First-principles data

| compound | symmetry | case | functional | remark | result | experiment |
|---|---|---|---|---|---|---|
| CeB$_{6}$ (cerium hexaboride) | Pm-3m | uniaxially strained by +0.5% along [111] | PBE | doubtful | DOS within ~0.2 eV of E$_{F}$ 0.757 states/eV per atom; DOS spin polarization near E$_{F}$ 68.68 % | - |
| ZnSiN$_{2}$ (zinc silicon nitride) | R3m | biaxial ε$_{∥}$ = -0.8%, (0001) plane | PBE0@PBE | - | computed minimum direct band gap 2.782 eV | - |
| B2 RhAl | Pm-3m | - | PBE | doubtful | mean Fermi speed 5.001 10⁵ m/s | - |
| ordered Zr$_{0.5}$Hf$_{0.5}$O$_{2}$ | P-4m2 | uniaxially strained by +3.6% along [110] | PBE | without LO-TO splitting | highest-frequency Γ mode without LO–TO splitting 615 cm-1 | - |
| Pb2SnZr3O9 | P-3m1 | - | PBE+U | - | orientationally averaged effective hole mass (harmonic average) 0.505 m0 | - |
| NaBi | P4/mmm | - | SevenNet-l3i5 (machine-learned potential) | without LO-TO splitting | highest-frequency Γ mode without LO–TO splitting 122 cm-1 | - |
| Mo$_{4}$HfCN$_{4}$ | Imm2 | - | PET-MAD-S 1.6 (machine-learned potential) | - | lowest optical-branch frequency at the BZ center (negative for an imaginary mode) -99.32 cm-1 | - |
| InS (indium monosulfide) | F-43m | - | PBE | - | DOS within ~0.2 eV of E$_{F}$ 0.585 states/eV per atom; mean Fermi speed 4.616 10⁵ m/s; energy relative to the Pnnm phase 249.2 meV per atom | - |
| ordered Mg$_{0.5}$Zn$_{0.5}$ | P6$_{3}$/mmc | - | r2SCAN | - | DOS within ~0.4 eV of E$_{F}$ 0.303 states/eV per atom | - |
| BiSbS$_{3}$ | - | two-dimensional crystal | PBEsol | - | electron affinity 5.1 eV | - |
| smithsonite (zinc carbonate) | R-3c | - | GW (G0W0@PBE) | - | computed minimum direct band gap 6.823 eV | - |
| NiAs-type CuSn | P6$_{3}$/mmc | uniaxially strained by -4.5% along [0001] | PBE | - | V/N 19 Å^3/atom | unstrained CuSn (P63/mmc): volume = 19.33 Å³/atom (diffraction) |
| 1T-PtSe2 | P-3m1 | -4.5% biaxial strain in the (0001) plane, other dimensions held | PBE+D3(BJ) | - | average nearest-neighbor distance ⟨d$_{NN}$⟩ 2.482 Å; minimum distance from Se to its nearest neighbors 2.482 Å; longest Se–X distance (X = first-shell neighbor) 2.482 Å | - |
| TiVO4 | I-4m2 | - | PBE | - | DOS within ~0.2 eV of E$_{F}$ 0.549 states/eV per atom; max. atomic spin moment m$_{s}$ 0.977 Bohr magnetons; energy relative to the P2 phase 1.36 meV per atom | - |
| ordered MgGe$_{0.5}$Si$_{0.5}$N$_{2}$ | Pc | uniaxially strained by +1% along [100] | LDA | - | computed minimum direct band gap 3.778 eV | - |
| Ta$_{3}$ZrSi$_{4}$ | Pmm2 | - | r2SCAN | - | DOS within ~0.2 eV of E$_{F}$ 0.414 states/eV per atom | - |